Computed values

With LDA, we obtain for CuBC4N4 (P-43m, No. 215) (+1.2% (111) biaxial strain) a volume of 15 Å3/atom. Calculations on ordered Mg0.5Cd0.5O (R-3m, No. 166) (+2% (0001) biaxial strain) with PET-OMat-S (machine-learned potential) yield a volume of 12 Å3/atom. With r²SCAN, we obtain for Re3Si (Pm-3n, No. 223) a volume of 14 Å3/atom. With SevenNet-l3i5 (machine-learned potential), we obtain for ordered Mg0.5Zn0.5Se (R3m, No. 160) (-2.4% (0001) biaxial strain) a volume of 25 Å3/atom. With HSE03, we obtain for ordered Hf0.75Zr0.25C (Pm-3m, No. 221) a volume of 13 Å3/atom. Calculations on TaGe (I41md) with SCAN yield a volume of 17 Å3/atom. With r²SCAN, we obtain for Ta2PdSi2 (Immm, No. 71) a volume of 15 Å3/atom. With OFR2, we obtain for WN (Pm-3m) (+1% biaxial strain in the (001) plane) a volume of 12 Å3/atom. In experiments on unstrained WN (P-6m2), the volume is 10.23 Å³/atom (diffraction). Calculations on SrCaCdAsSb (Cmc21, No. 36) (-2% uniaxial deformation along [100]) with MACE-MPA-0 (machine-learned potential) yield a volume of 29 Å3/atom. With r2SCAN-L, we obtain for Ga2SiS (I-42d, No. 122) (+1% uniaxial deformation along [100]) a volume of 22 Å3/atom. Calculations on ZrMoC (P31m, No. 157) with WC yield a volume of 14 Å3/atom. With PET-OMat-S (machine-learned potential), we obtain for Fe3Co4Ge2 (P-3m1, No. 164) a volume of 12 Å3/atom. Calculations on CaO2 (C2/c, No. 15) with GGA-PBEsol yield a volume of 12 Å3/atom. Calculations on Mo6SnPt (Pm-3, No. 200) with optB88-vdW yield a volume of 16 Å3/atom. With SevenNet-0 (machine-learned potential), we obtain for chalcopyrite ZnSiAs2 a volume of 22 Å3/atom. Calculations on SnPb5C2 (I-4, No. 82) with r²SCAN yield a volume of 28 Å3/atom. With LDA, we obtain for GaSbO4 (P21/c, No. 14) a volume of 11 Å3/atom. With GGA-PBEsol, we obtain for MgAl2GeN4 (Pm, No. 6) a volume of 11 Å3/atom. Calculations on FeNbO4 (Cmmm, No. 65) with HSE (remark: not the ground state) yield a volume of 11 Å3/atom. Measurements on FeNbO4 (P2/c) find a volume of 10.82 Å³/atom (diffraction). Calculations on Ruddlesden–Popper antiperovskite Li7O2Br3 with GGA-PBEsol yield a volume of 14 Å3/atom. In the lab, it shows a volume of 14.66 Å³/atom (diffraction). With SevenNet-l3i5 (machine-learned potential), we obtain for Ca4Cu4Sb3As (I4mm) a volume of 23 Å3/atom. With MACE-MPA-0 (machine-learned potential), we obtain for Al2CO (R-3m, No. 166) a volume of 10 Å3/atom. Calculations on zircon (ZrSiO4) (+2% (110) biaxial strain) with r2SCAN-L yield a volume of 11 Å3/atom. In experiments on unstrained ZrSiO4 (I41/amd), the volume is 10.88 Å³/atom (diffraction). Calculations on ZrSe (P4/nmm, No. 129) with GGA-PBEsol yield a volume of 20 Å3/atom. With EAM (force field), we obtain for TaMo8 (I4/mmm, No. 139) a volume of 16 Å3/atom. With AM05, we obtain for Ag2ZnTiS4 (I-4, No. 82) a volume of 21 Å3/atom. Calculations on NaCuC2 (P4/mmm, No. 123) with r2SCAN+D4 yield a volume of 17 Å3/atom. Calculations on ordered GaP0.8Sb0.2 (Imm2, No. 44) (+1% (100) biaxial strain) with HSE yield a volume of 22 Å3/atom. With r2SCAN+SOC, we obtain for Ba2SrAu (P4/mmm, No. 123) a volume of 45 Å3/atom. Calculations on La2SnN (R-3m, No. 166) with LDA yield a volume of 24 Å3/atom. With r2SCAN+rVV10+SOC, we obtain for Au2Al2Se3S (Pm, No. 6) a volume of 25 Å3/atom. With SevenNet-l3i5+D3(BJ) (machine-learned potential), we obtain for Ba2LaRuO6 (P-1, No. 2) (remark: not the ground state) a volume of 16 Å3/atom. In experiments on it, the volume is 15.59 Å³/atom (diffraction).